Simulation summary

Formula; Symmetry; Case; Method; Result; experiment
As6 Cs7 In2 K5; Pm; -; PBE; electron effective mass 0.19 m_e; -
δ1-MoN; -; -; r²SCAN; volume 10 Å³/atom; MoN (P63mc): volume 10.01 Å³/atom (diffraction)
ilmenite-type LiNbO3; R-3; (11-20) surface, 5.2 Å film; MACE-MPA-0+D3(BJ) (machine-learned potential); surface energy 0.8 J/m2; -
ZrTiS4; P21/m; (010) surface, 5.5 Å film; PBE; electron affinity 5.7 eV; -
Hf1 O4 Ti1(100) surface; C2/m; 5.0 Å thick; RPBE; ionization potential 5.6 eV; -
As3 Ga1 In2; Imm2; -; PET-MAD-S 1.6+D3(BJ) (machine-learned potential); volume 26 Å³/atom; -
ZnAl2O4 spinel; -; Ga-for-Zn substitution (Ga_Zn), 12.5% Ga doping; r²SCAN; "lattice constant a 8.103 Å; mean distance from the doped site to its 4 nearest neighbours 1.953 Å; change in volume per atom 0.836 %"; -
In2Ga2SSe3; P3m1; Cd substituting for Ga (site 2 of 2), 1 in 8; SevenNet-l3i5+D3(BJ) (machine-learned potential); substitution energy 0.6 eV; -
Al1 Cu1; P6_3/mmc; Au-for-Cu substitution (Au_Cu), 25% Au doping; PBEsol; density of states within about 0.4 eV of the Fermi level 0.268 states/eV per atom; -
Cu2 Ge2 Th1; I4/mmm; -; r²SCAN; calculated band gap 0.0 eV; -
D023 ZrAl3(100) surface; -; 10.0 Å thick; PBE; density of states within about 0.2 eV of the Fermi level 0.411 states/eV per atom; -
C1 Hf2 N1; P4/mmm; neutral vacancy on the Hf sublattice (V_Hf) (next to 2 C and 4 N), 32-atom host supercell, chemical potentials taken from the elemental phases; PBEsol; formation energy 4.9 eV; -